First-principles data

## tetragonal Ag$_{3}$Ni$_{4}$Co (#99)
DFT-PBEsol results
volume: 13 Å³/atom

## orthorhombic SnZnMg$_{2}$Se$_{4}$ (#25)
MACE-MPA-0 (machine-learned potential) results
volume: 23 Å³/atom

## MgRuGa (Amm2)
DFT-PBEsol results
volume: 15 Å³/atom

## B1 cadmium telluride, +0.75% equibiaxial strain in (110)
DFT-PBEsol results
volume: 27 Å³/atom
measured: unstrained CdTe (F-43m): volume = 34.01 Å³/atom (diffraction)

## trigonal Al$_{2}$TiBi$_{3}$O$_{9}$ (#164)
DFT-PBEsol results
volume: 11 Å³/atom

## rhombohedral Be$_{2}$Hg$_{3}$Se$_{3}$Te$_{2}$ (#160), external pressure of 4 GPa
MS-PBEl results
volume: 22 Å³/atom

## rhombohedral Ga$_{3}$Zn$_{3}$Hf (#166)
DFT-r2SCAN results
volume: 18 Å³/atom

## PbAg2GeO4 (I222), at 16 GPa
DFT-PBEsol results
volume: 13 Å³/atom

## triclinic C$_{7}$H$_{9}$NO$_{6}$S (#2)
SevenNet-l3i5+D3(BJ) (machine-learned potential) results
volume: 9 Å³/atom
measured: volume = 9.66 Å³/atom (293 K, diffraction)

## famatinite Cu3SbS4 (I-42m), +1% uniaxial strain along [001]
DFT-PBEsol results
volume: 19 Å³/atom
measured: unstrained Cu3SbS4 (I-42m): volume = 19.49 Å³/atom (diffraction)

## Sn2ZrS4Te2 (P-3m1)
rev-vdW-DF2 results
volume: 26 Å³/atom

## orthorhombic AlCuNi (#74), external pressure of 4.5 GPa
MACE-MPA-0 (machine-learned potential) results
volume: 12 Å³/atom

## orthorhombic nickel germanide (#62), +2% equibiaxial strain in (001)
DFT-PBEsol results
volume: 13 Å³/atom
measured: unstrained NiGe (Pnma): volume = 13.40 Å³/atom (diffraction)

## cubic titanium disulfide (#205)
r2SCAN+D3(BJ) results
volume: 18 Å³/atom
measured: TiS2 (C2/m): volume = 39.12 Å³/atom (diffraction)

## rhombohedral Ir$_{3}$TaO$_{8}$ (#148)
TM results
volume: 10 Å³/atom

## cubic RuCsRb$_{2}$F$_{6}$ (#225)
SevenNet-l3i5 (machine-learned potential) results
volume: 22 Å³/atom